When BaSbO3 (space group R3) (lattice fixed to that of BaBiO3) is calculated with MACE-MPA-0 (machine-learned potential) (remark: without LO-TO splitting), the ω_max(Γ) is 632 cm-1. Measurements on unstrained BaSbO3 (breathing-distorted cubic perovskite, Fm-3m) find a highest zone-centre phonon of 672 cm⁻¹ (powder, Raman scattering).

When Cu2CdGeSSe3 (space group Cm) (at 4 GPa) is calculated with DFT-r2SCAN (remark: without LO-TO splitting), the ω_max(Γ) is 368 cm-1.